HSE06 run on trigonal RaPb2F6 (P-3m1) finished: ε_inf = 2.72, min. optical phonon freq. = -17 cm-1, maximum vibrational wavenumber = 333 cm-1
r2SCAN, from the Fermi surface run on hexagonal CaNi2Si (P63/mmc) finished: ⟨ω_p⟩ = 5.50 eV
r2SCAN run on TlBC4N4 (I-4m2) finished: net magnetization = 0.00 μ_B/atom
r2SCAN+rVV10 run on tetragonal Na3TlSe (I4/mmm) finished: smallest eigenvalue of the plasma frequency tensor = 0.02 eV, solar absorptance of a flat surface = 40 %, localised surface plasmon Q factor (−ε_1/ε_2) for 633 nm light = 0.01, optical reflectivity at a wavelength of 633 nm = 70 %
r2SCAN+rVV10 run on orthorhombic BeNF7 (Cmc21) finished: density = 2.42 g/cm³, formation energy ΔE_cp relative to the most competing phases = 16 meV per atom, E_coh = 3.07 eV per atom
r2SCAN+D4 run on Cd2OF2 (I-42d) finished: formation enthalpy = -1.93 eV per atom
r2SCAN run on tetragonal Ta2MoH2 (I4/mmm) finished: formation enthalpy = -0.17 eV per atom
r2SCAN run on Ba2CdAs2 (Cmc21) finished: formation enthalpy = -1.16 eV per atom
r2SCAN+rVV10 run on trigonal K3AgCl2 (P-3m1) finished: density = 2.49 g/cm³, formation energy ΔE_cp relative to the most competing phases = 110 meV per atom, E_coh = 2.84 eV per atom
Boltzmann equation in PET-OMat, on a structure that the potential relaxed and DFT didn't run on hexagonal Sm2MgCuAs3 (P63mc), temperature: 300 finished: proportion of lattice thermal conductivity due to interband phonon tunnelling at room temperature (Boltzmann transport, machine-learned interatomic potential) = 2 %, four-phonon scattering fraction for heat-carrying phonons at room temperature (BTE, MLIP) = 6 %, thermal-conductivity-weighted median phonon mean free path at room temperature from the BTE with a machine-learning interatomic potential = 51.2 nm
r2SCAN+rVV10 run on tetragonal TeO2 (P41212) finished: formation enthalpy = -1.10 eV per atom; vs experiment: formation enthalpy = -77.1 kcal/mol (298 K)
r2SCAN+rVV10 run on trigonal Rb2PbF6 (P-3m1) finished: density = 5.39 g/cm³, formation energy ΔE_cp relative to the most competing phases = -58 meV per atom, E_coh = 3.80 eV per atom
DD-r2SCANH with spin-orbit coupling run on triclinic Zr2Te4O11Cl2 (P-1) finished: calculated band gap = 4.93 eV
r2SCAN+rVV10 run on PbHgSiTe4 (I-4) finished: calculated band gap = 0.34 eV
r2SCAN+rVV10 run on rhombohedral BaSnN2 (R-3m) finished: average volume per atom = 15.8 A^3/atom
r2SCAN run on tetragonal Ta2B (I4/mcm) finished: average volume per atom = 13.6 A^3/atom; vs experiment: volume = 13.56 Å³/atom (diffraction)